{"formula": "CrB-type YGe", "sg": "Cmcm", "case": "(010) surface, 21.5 Å film", "xc": "DFT (PBEsol)", "surface formation energy [J m-2]": 1.1}
{"formula": "Ni3CoSi8", "sg": "Pm-3m, #221", "case": "neutral Si vacancy, 24-atom cell, from the pure elements", "xc": "SCAN", "remark": "doubtful: it includes the strain energy of another functional's geometry", "ΔE_f [eV]": 1.7}
{"formula": "PbBr2 (lead bromide)", "sg": "P42/mnm, #136", "case": "(100)-oriented surface, 10.6 Å film", "xc": "DFT (PBEsol)", "electron affinity (EA) [eV]": 4.1}
{"formula": "GaBAs2", "sg": "R3m, #160", "case": "neutral As-on-Ga antisite defect, 28-atom cell", "xc": "rSCAN", "calculated widest gap in the density of states around E_F [eV]": 0.357, "calculated energy gap between occupied and unoccupied states [eV]": 0.357}
{"formula": "LaLi3CSe(11-20) surface", "sg": "P3m1, #156", "case": "10.1 Å film", "xc": "DFT (r2SCAN)", "calculated E_g (direct) [eV]": 1.427}
{"formula": "GeHf2SnO8", "sg": "P-4m2, #115", "xc": "MACE-MPA-0 (machine-learned potential)", "remark": "doubtful: the cell and its end members may not have kept one structure", "mixing enthalpy with respect to P-4m2 GeHf3O8 and P-4m2 GeSn3O8 [meV atom⁻¹]": -37.67}
{"formula": "BiTe", "sg": "P-3m1", "case": "neutral Bi vacancy (site 1 of 3), 36-atom cell, Bi-rich", "xc": "DFT-LDA", "remark": "doubtful: it includes the strain energy of another functional's geometry", "ΔE_f [eV]": 2.0}
{"formula": "B1 aluminum phosphide", "xc": "DFT (PBEsol)", "bulk modulus [GPa]": 110, "observed": "AlP (F-43m): bulk modulus 95 GPa"}
{"formula": "PtHfSi2", "sg": "Pmn21, #31", "case": "neutral Hf vacancy, 32-atom cell", "xc": "DFT (PBEsol)", "mean radial shift ⟨Δr⟩ of the defect's first neighbours (negative if inward) [angstrom]": -0.054, "largest atomic shift in the host crystal [angstrom]": 0.208}
{"formula": "TiGeO4", "sg": "Cmmm, #65", "case": "neutral O vacancy (next to 1 Ge and 2 Ti), 24-atom cell, from the pure elements", "xc": "DFT-LDA", "remark": "doubtful: it includes the strain energy of another functional's geometry", "ΔE_f [eV]": 4.8}
{"formula": "Mo3Te2Se4", "case": "sheet", "xc": "DFT (PBE)", "ionization energy [eV]": 5.1}
{"formula": "Ti2ZrHf2N5", "sg": "C2/m, #12", "case": "neutral N vacancy (next to 3 Hf, 2 Ti and 1 Zr), 30-atom cell", "xc": "DFT (r2SCAN)", "electronic density of states near the Fermi level (within about 0.4 eV) [states/eV per atom]": 0.405}
{"formula": "Ga6P3Sb2As(100) surface", "sg": "C2, #5", "case": "6.1 Å film", "xc": "DFT (PBE)", "ionization energy [eV]": 5.1}
{"formula": "beta-Ga2O3", "sg": "C2/m", "case": "(100) surface, 11.9 Å film", "xc": "PW91", "electron affinity (EA) [eV]": 4.9, "observed": "electron affinity 4 eV (single crystal, (100) face, photoemission spectroscopy)"}
{"formula": "2H-tin disulfide", "case": "2D sheet, 2 layers", "xc": "PBE+D3(BJ)", "calculated bandgap energy [eV]": 1.5, "observed": "SnS2 (P-3m1): band gap 2.27 eV (monolayer)"}
{"formula": "YbTlSSe", "sg": "R3m", "case": "(11-20) surface, 6.3 Å film", "xc": "DFT (PBE)", "electronic density of states near the Fermi level (within about 0.2 eV) [states/eV per atom]": 0.633}
{"formula": "GeSb2Te4", "sg": "R-3m", "case": "As substituting for Te (next to 3 Sb and 3 Te), 1 in 16", "xc": "DFT (PBEsol)", "electronic density of states near the Fermi level (within about 0.4 eV) [states/eV per atom]": 0.391}
{"formula": "Tl2Au(101) surface", "sg": "I4/mcm, #140", "case": "6.7 Å film", "xc": "DFT (PBE)", "electronic density of states near the Fermi level (within about 0.2 eV) [states/eV per atom]": 0.460}
{"formula": "TiPN3", "sg": "Amm2, #38", "case": "Fe replacing Ti, 1 in 6", "xc": "DFT (r2SCAN)", "cell spin magnetic moment [Bohr magnetons]": 4, "maximum atom-resolved spin moment [Bohr magnetons]": 3.098}
{"formula": "Bi2SSeTe", "sg": "R3m", "case": "sheet, 2 layers", "xc": "PBE+D3(BJ)", "remark": "doubtful", "electron affinity (EA) [eV]": 5.3}
{"formula": "C54 titanium disilicide", "xc": "PW91", "electronic density of states near the Fermi level (within about 0.2 eV) [states/eV per atom]": 0.360}
{"formula": "Al5Cu4Fe(010) surface", "sg": "C2/m, #12", "case": "4.0 Å film", "xc": "PET-OMat-S (machine-learned potential)", "surface formation energy [J m-2]": 1.4}
{"formula": "In2CuLiTe4", "sg": "I-4, #82", "case": "neutral Li-on-Cu antisite defect, under +2% of biaxial strain in the (001) plane, 32-atom cell, from the pure elements", "xc": "DFT (r2SCAN)", "ΔE_f [eV]": -1.7}
{"formula": "NiFeB2(010) surface", "sg": "P21/m, #11", "case": "4.5 Å film", "xc": "DFT-LDA", "remark": "doubtful: it includes the strain energy of another functional's geometry", "surface formation energy [J m-2]": 3.6}